First-principles data

CsRb2CoF5 (No. 127) | PBE+U | net magnetic moment μ 0.33 Bohr magnetons per atom
Pt6GaPb (No. 123) | r2SCAN | volume 16.1 Å3/atom
TaSi7C4Ge4 (No. 156) | SevenNet-l3i5 (machine-learned potential) | lowest optical phonon frequency at Γ (imaginary shown as negative) 10.66 cm⁻¹
NaPt3Al (No. 191), uniaxially strained by -1% along [0001] | PET-OMAD-S (machine-learned potential) | volume 16.7 Å3/atom
Ba4Ti3O10 (No. 64), pressurized to 6 GPa | PET-OMat-S (machine-learned potential) | volume 13.7 Å3/atom
Ni4As3Bi (Pmm2), -0.5% uniaxial strain along [100] | MACE-MPA-0 (machine-learned potential) | volume 15.8 Å3/atom
CsI3 (I4/mmm) | vdW-DF | volume 48.2 Å3/atom; vs experiment: CsI3 (Pnma): volume 47.45 Å³/atom (diffraction)
HfVN2 (No. 166) | PET-OMAD-S (machine-learned potential) (remark: without LO-TO splitting) | maximum zone-center phonon frequency (no LO-TO splitting) 593 cm⁻¹
Sc2InGaY2N6 (No. 5) | PBEsol | electron effective mass 0.41 m₀
Zn3InAlO6 (No. 160), uniaxially strained by +2% along [0001] | r2SCAN (remark: without LO-TO splitting) | maximum zone-center phonon frequency (no LO-TO splitting) 671 cm⁻¹
monoclinic MgWO4, (010) biaxial strain, ε = -1% | HSE06@PBE | calculated minimum direct band gap 5.189 eV; vs experiment: MgWO4 (P2/c): optical gap 4.17 eV (at an unstated temperature, by ultraviolet–visible spectroscopy, on a sample made by solid-state reaction)
Gd6Fe7Pt16 (No. 225) | PBE+U | unit-cell edge length a 12.66 Å
SrAl2ZrO6 (No. 123) | TPSS | directionally averaged hole effective mass (harmonic mean) 0.795 m₀
HfAl (No. 187), uniaxially strained by -1% along [1-100] | PET-OMat-S (machine-learned potential) | strain energy 0.443 meV/atom | uniaxial normal stress (compression negative) -0.897 GPa
HfZr (P-6m2) | PBEsol | volume 22.2 Å3/atom
stishovite (SiO2) (P42/mnm) | PBEsol+D3(BJ) (remark: doubtful: it includes the strain energy of another functional's geometry) | energy per atom referenced to the P1 structure -90.35 meV/atom